compound  space group  case  experiment  method  remark  result
Cu2Ag5  C2/m  -  -  DFT-PBEsol  -  volume 15.2 Å³ per atom
LaScN2  P3m1, no. 156  -  -  DFT-r2SCAN  -  formation energy -1.66 eV per atom
NiPSe3  C2/m, no. 12  +3.6% biaxial strain in the (001) plane  -  r²SCAN+rVV10  not the ground state  volume 22.8 Å³ per atom
hcp Ru  -  +3% uniaxial strain along [11-20], other dimensions held  -  DFT-PBEsol  without LO-TO splitting  highest zone-center phonon 254 cm⁻¹
Cs2PtI6  Fm-3m  -  optical gap = 1.3 eV (powder, UV-vis-NIR with integrating sphere)  mBJ  -  calculated band gap 1.28 eV
CoSn2  I4/mcm, no. 140  -3% uniaxial strain along [110]  -  LDA+SOC  -  density of states within about 0.2 eV of the Fermi level 0.523 states/eV per atom
Zr3S2Se4  P-3m1  -2% biaxial strain in the (0001) plane  -  r²SCAN+D3(BJ)  -  lowest optical phonon at the zone centre (negative if imaginary) 21.95 cm⁻¹
SnPt4S3Se7  P3m1, no. 156  -  -  DFT-r2SCAN  doubtful: it includes the strain energy of another functional's geometry  formation energy -0.43 eV per atom
MgCd2Ir9  Imm2  -  -  DFT-PBEsol  -  density of states within about 0.4 eV of the Fermi level 0.659 states/eV per atom; shear modulus (Hill average) 125.1 GPa; Young's modulus (Hill average) 326.8 GPa; highest zone-centre vibration of the computed cell 332.5 cm⁻¹; energy of mixing from MgIr3 and CdIr3 in the Imm2 structure -5.972 meV/atom; Poisson's ratio (Hill average) 0.306
CsHSe  Pm, no. 6  -  -  r²SCAN+rVV10  -  calculated band gap 2.72 eV
Mg4IrCu3  P4/mmm, no. 123  -  -  PET-MAD-S 1.6 (machine-learned potential)  -  elastic constant C11 172.0 GPa; elastic constant C12 13.98 GPa; elastic constant C13 79.92 GPa; elastic constant C33 110.7 GPa; elastic constant C44 69.12 GPa
CaAuO2  C2/m  on the lattice of SrAuO2  -  DFT-r2SCAN  -  calculated smallest direct gap 1.931 eV
Sc2GaAl3  R-3m  -  -  DFT-PBEsol  -  lowest optical phonon at the zone centre (negative if imaginary) 111.4 cm⁻¹
InAsO4  C2221, no. 20  -  -  r²SCAN+D3(BJ)-ATM  -  mean electronic relative permittivity 3.264; long-wavelength refractive index (mean over directions) 1.807
Fe3Ir4Ga  P4/mmm, no. 123  -  -  DFT-PBEsol  -  elastic constant C13 222.4 GPa; elastic constant C33 286.5 GPa; elastic constant C44 146.7 GPa; largest spin moment on one atom 3.121 μB; Poisson's ratio (Hill average) 0.357; longitudinal speed of sound in a polycrystal 4.654 km/s
Zr3VN4  Pmm2  on the lattice of Zr3TiN4  -  r²SCAN+D3(BJ)-ATM  -  density of states within about 0.2 eV of the Fermi level 0.498 states/eV per atom
Ba6SrCa2Zn3  Cmm2, no. 35  +1.5% biaxial strain in the (001) plane  -  DFT-HSE06  -  calculated band gap 0.00 eV
ordered Sc0.5In0.25Ga0.25N  C2/m, no. 12  -  -  r²SCAN+SOC  -  volume 11.2 Å³ per atom
GaB4AsP3Sb  P1  -  -  DFT-r2SCAN  -  mean distance from As to its 3 nearest neighbours 2.095 Å
Sc3In2Al2N7  R-3m, no. 166  +2% biaxial strain in the (0001) plane  -  PET-OMat-S (machine-learned potential)  without LO-TO splitting  highest zone-center phonon 625 cm⁻¹
CsCd4As3  P4/mmm, no. 123  -  -  DFT (LDA)  doubtful: the gap is so narrow that the bands may be crossed or inverted  calculated smallest direct gap 0.060 eV
HfAgPtZn  I-4m2, no. 119  on the lattice of HfRhPtZn  -  DFT-r2SCAN  -  density of states within about 0.2 eV of the Fermi level 0.459 states/eV per atom; mean Fermi velocity 4.417 10⁵ m/s; Drude plasma energy (mean over directions) 4.197 eV; Drude plasma energy (in the basal plane) 4.511 eV; Drude plasma energy (along c) 3.485 eV; resistivity times mean free path, ρλ (mean over directions) 14.12 10⁻¹⁶ Ω m²
InAl7N5AsP2  Pm, no. 6  -  -  MACE-MPA-0 (machine-learned potential)  -  formation energy -0.73 eV per atom
SbO2At  Cmcm  -  -  DFT (LDA)  doubtful: it includes the strain energy of another functional's geometry  formation energy -1.09 eV per atom